DFT-PBE gives ordered Hg$_{0.5}$Zn$_{0.5}$S$_{0.5}$Te$_{0.5}$ (space group R3m) (pressurized to 2 GPa) (remark: without LO-TO splitting) a top optical phonon of 291 cm-1.
rVV10 predicts that PbSiCTe (space group R3m) (remark: without LO-TO splitting) has a top optical phonon of 886 cm-1.
SevenNet-l3i5 (machine-learned potential) gives TiNbC$_2$ (space group R$\bar{3}$m) (remark: without LO-TO splitting) a top optical phonon of 683 cm-1.
DFT-PBE predicts that Ca3SbN (space group Pm-3m) (-1% uniaxial strain along [110]) (remark: without LO-TO splitting) has a top optical phonon of 325 cm-1.
DFT (r2SCAN) predicts that rock salt InN (remark: without LO-TO splitting) has a top optical phonon of 288 cm-1. In the lab, InN (F-43m) shows a highest zone-centre phonon of 457 cm⁻¹ (film, Raman scattering).
PET-OMat-S (machine-learned potential) predicts that ordered Cd$_{1.5}$Hg$_{1.5}$P$_2$ (space group P$\bar{4}$2m) (remark: without LO-TO splitting) has a top optical phonon of 235 cm-1.
PET-OMat-S (machine-learned potential) predicts that CdTi2SiO6 (space group P-3m1) (remark: without LO-TO splitting) has a top optical phonon of 745 cm-1.
PET-OMAD-S+D3(BJ) (machine-learned potential) predicts that ZrSiTe (space group P4/nmm) (-2% axial strain in the [110] direction) (remark: without LO-TO splitting) has a top optical phonon of 339 cm-1.
GFN1-xTB (tight binding) gives ordered In$_{0.4}$Ga$_{0.6}$N (space group R3m) (remark: without LO-TO splitting) a top optical phonon of 502 cm-1.
DFT-PBE predicts that marcasite FeTe2 (space group Pnnm) (-1% uniaxial strain along [010]) (remark: without LO-TO splitting) has a top optical phonon of 265 cm-1.
SevenNet-0 (machine-learned potential) predicts that Sn2HfZrO6 (space group P4mm) (remark: without LO-TO splitting) has a top optical phonon of 719 cm-1.
DFT-PBEsol gives MgGeNP (space group P3m1) (+2% uniaxial strain along [11-20]) (remark: without LO-TO splitting) a top optical phonon of 701 cm-1.